Simulation summary

According to r²SCAN+U, UAlO$_3$ (Pm$\bar{3}$m) has an atomic volume of 10.7 Å³/atom.
According to DFT (r2SCAN), TaUFrO$_6$ (P2$_1$) has an atomic volume of 17.6 Å³/atom.
At the DFT (r2SCAN) level, scheelite-type CaMoO4 (I41/a) shows an atomic volume of 12.9 Å³/atom. In experiments on it, the volume is 12.99 Å³/atom (298 K, diffraction).
At the DFT-PBEsol level, RaSr3 (Pm-3m) shows an atomic volume of 55.6 Å³/atom.
At the DFT (r2SCAN) level, OsFeTiSi (P3m1) shows an atomic volume of 12.5 Å³/atom.
At the r²SCAN+D4 level, NbTe4I (C2/c) shows an atomic volume of 33.2 Å³/atom.
At the hybrid DFT (HSE06) level, ZnBe4S5 (Cm) shows an atomic volume of 15.3 Å³/atom.
According to r²SCAN+rVV10, TaBiSe$_2$ (P$\bar{6}$m2) has an atomic volume of 23.9 Å³/atom.